Compound, Space group, System, Theory, Remark, Result, measured
MoSi7C8, #156, -, DFT (LDA), -, density of states within about 0.4 eV of the Fermi level 0.118 states/eV per atom, -
SnMoTe4, #187, "neutral Te on the Sn site, supercell of 24 atoms", r2SCAN+rVV10, -, density of states within about 0.4 eV of the Fermi level 0.349 states/eV per atom, -
MgAlB4, P6/mmm, "(11-20) surface, 4.5 Å film", DFT-r2SCAN, -, work function 4.66 eV, -
Ag2Zn8Ga, C2/m, "(100) surface, 13.4 Å film", N12, -, density of states within about 0.2 eV of the Fermi level 0.308 states/eV per atom, -
VPd, P4/nmm, "(100) surface, 13.8 Å film", DFT-PBEsol, -, density of states within about 0.2 eV of the Fermi level 1.180 states/eV per atom, -
Ru5Rh3Co4, P3m1, "Pt substituting for Rh (site 3 of 3), 16.7% Pt", DFT-r2SCAN, -, density of states within about 0.4 eV of the Fermi level 0.969 states/eV per atom; spin polarisation near the Fermi level -15.28 %; net spin moment of the cell 15.62 μB; largest spin moment on one atom 2.060 μB, -
TbRuGa3, #221, "neutral Tb on the Ru site, supercell of 30 atoms", DFT-r2SCAN, -, density of states within about 0.4 eV of the Fermi level 0.518 states/eV per atom; spin polarisation near the Fermi level -27.86 %; net spin moment of the cell 42.85 μB; largest spin moment on one atom 6.108 μB, -
Zr2Ti5N7, #139, -, v2-sregTM, -, density of states within about 0.4 eV of the Fermi level 0.406 states/eV per atom, -
Ca2LaBiO6, #148, "(11-20)-oriented surface, 6.0 Å thick", PBEsol+D3(BJ), -, ionization potential 5.48 eV, -
SiSn, #53, -, DFT-PBEsol, -, formation energy 0.12 eV per atom, -
La2Zr2O7, Fd-3m, "Lu substituting for La, 1 in 8", DFT-PBEsol, -, lattice constant a 10.71 Å; mean distance from the doped site to its 8 nearest neighbours 2.541 Å; change in volume per atom -0.662 %, -
Ta2Nb4As3P3, #44, "neutral As vacancy (site 1 of 3), 48-atom cell, chemical potentials of the pure elements", r2SCAN+SOC, doubtful: it includes the strain energy of another functional's geometry, formation energy 4.09 eV, -
BaCuSn, #12, "(110)-oriented surface, 12.4 Å thick", DFT-HSE06, -, calculated band gap 0.00 eV, -
V4W5, C2/m, -, MACE-MPA-0 (machine-learned potential), -, shear modulus (Hill average) 92.48 GPa; Young's modulus (Hill average) 250.9 GPa; Poisson's ratio (Hill average) 0.356; longitudinal speed of sound in a polycrystal 5.481 km/s; transverse speed of sound in a polycrystal 2.588 km/s; elastic Debye temperature 351.5 K, -
Zn2NI, #62, "(001)-oriented surface, 11.8 Å thick", DFT (LDA), -, electron affinity 4.67 eV, -
Au5Ag3In6Sn2, #25, "neutral Au on the In site (site 4 of 4), supercell of 32 atoms", DFT-PBEsol, -, density of states within about 0.4 eV of the Fermi level 0.331 states/eV per atom, -
RuAl2, #139, -, DFT-HSE06, -, calculated widest gap near the Fermi level 0.447 eV; calculated gap between filled and empty levels 0.447 eV, "RuAl2 (Fddd): band gap 0.3 eV (polycrystal, 95% dense, Arrhenius fit of resistivity above 500 K)"
LuF3, #221, -, DFT-HSE06, -, calculated widest gap near the Fermi level 8.983 eV; calculated gap between filled and empty levels 8.983 eV, -
InGa4BAs6, P-4m2, "neutral As vacancy (next to 4 Ga), 24-atom cell, from the pure elements", DFT-HSE06, doubtful: it includes the strain energy of another functional's geometry, formation energy 3.40 eV, -
Ti5Sn3, P63/mcm, "Mn substituting for Sn, 1 in 12", DFT-r2SCAN, -, substitution energy 1.68 eV, -
Ti4GeSb7, #6, "neutral Sb vacancy (site 3 of 7), supercell of 24 atoms", DFT (LDA), -, density of states within about 0.4 eV of the Fermi level 0.569 states/eV per atom, -
Pb2BiI, R-3m, -, DFT-HSE06, -, calculated band gap 0.00 eV, -
In4GaAlP6, #156, "P-site As (site 4 of 6), 1-in-18 replacement", HSE06@PBE, doubtful, calculated widest gap near the Fermi level 1.419 eV, -
Li2TlAlSe4, #82, "neutral Tl vacancy, supercell of 40 atoms", DFT-HSE06, -, calculated widest gap near the Fermi level 1.133 eV; calculated gap between filled and empty levels 0.997 eV; net spin moment of the cell 1 μB; largest spin moment on one atom 0.278 μB, -
La2Zn3GaGe4, #21, "La-site Sr, 1-in-6 replacement", MACE-MPA-0 (machine-learned potential), -, substitution energy 0.39 eV, -
TaMoC2, #164, -, HISS, -, density of states within about 0.4 eV of the Fermi level 0.448 states/eV per atom, -
Ga2PSb, #122, "(110)-oriented surface, 12.3 Å thick", DFT-PBEsol, -, surface energy 0.69 J/m², -
Sn3Si5Ge8, #82, "Si-site Ga (site 2 of 3), 1-in-10 replacement", DFT-r2SCAN, -, calculated widest gap near the Fermi level 0.477 eV; calculated gap between filled and empty levels 0.000 eV, -
Ag5In2Sn, Pmmm, -, PET-OMAD-S (machine-learned potential), -, formation energy -0.02 eV per atom, -
Ta4Mo3, #160, "Mo-site W (next to 1 Mo and 7 Ta), 1-in-12 replacement", DFT-PBEsol, -, density of states within about 0.4 eV of the Fermi level 0.809 states/eV per atom, -
Sr4Ca3Au2, C2/m, "(010) surface, 8.3 Å film", r2SCAN+D4, -, work function 2.59 eV, -
Ta5NbW6, Immm, -, DFT-r2SCAN, -, volume 16.8 Å³ per atom, -